First-principles data

ScAu (Pm-3m)
functional: PBE0
lattice parameter along the a axis: 3.392 Å
experiment: a = 3.37 Å (CsCl type, 298 K)

CaCu5-type lanthanum pentanickel
functional: rev-vdW-DF2
lattice parameter along the a axis: 4.966 Å
unit-cell parameter c: 3.956 Å
experiment: a = 5.017, c = 3.982 Å

titanium mononitride
functional: r2SCAN+rVV10
lattice parameter along the a axis: 4.225 Å
experiment: a = 4.235 Å (NaCl type)

tetragonal TlS (I4/mcm)
functional: r2SCAN+D3
lattice parameter along the a axis: 7.784 Å
unit-cell parameter c: 6.861 Å
experiment: a = 7.79, c = 6.8 Å (TlSe type (B37), tetragonal, X-ray diffraction)

CdI2-type VCl2 (P-3m1)
functional: revTPSS
remark: it relaxed far from the starting structure
lattice parameter along the a axis: 3.504 Å
unit-cell parameter c: 7.734 Å
experiment: a = 3.6, c = 5.83 Å (CdI2 type, X-ray powder diffraction)

α-tungsten monoboride (I4_1/amd)
functional: optB86b-vdW
lattice parameter along the a axis: 3.136 Å
unit-cell parameter c: 16.931 Å
experiment: a = 3.097, c = 16.957 Å (B_g (MoB type))

antifluorite sodium selenide
functional: PBE
lattice parameter along the a axis: 6.852 Å
experiment: a = 6.823 Å (antifluorite)

ScAlO3 perovskite (Pnma)
functional: SCAN
lattice parameter along the a axis: 5.215 Å
b lattice parameter: 7.191 Å
unit-cell parameter c: 4.919 Å
experiment: a = 5.231, b = 7.2, c = 4.936 Å (293 K, diffraction, on the paper's own axes)

2MC-Sb5O7I
functional: AM05
remark: it relaxed far from the starting structure
lattice parameter along the a axis: 6.885 Å
b lattice parameter: 12.981 Å
unit-cell parameter c: 13.589 Å
unit cell parameter beta: 121.65 deg

Ba6Al4(B6O13)(B6O14)(BO3)2 (P-1)
functional: vdW-DF-cx
lattice parameter along the a axis: 7.028 Å
b lattice parameter: 13.864 Å
unit-cell parameter c: 14.715 Å
lattice angle α: 86.21 deg
unit cell parameter beta: 89.12 deg
interaxial angle gamma: 83.37 deg

AlB2-type chromium diboride
functional: LAK
lattice parameter along the a axis: 2.991 Å
unit-cell parameter c: 3.112 Å
experiment: a = 2.969, c = 3.066 Å (θ, AlB2 type)

3R-silver indium oxide
functional: revPBE
lattice parameter along the a axis: 3.367 Å
unit-cell parameter c: 19.230 Å
experiment: a = 3.276, c = 18.875 Å (3-layer polytype, powder X-ray diffraction)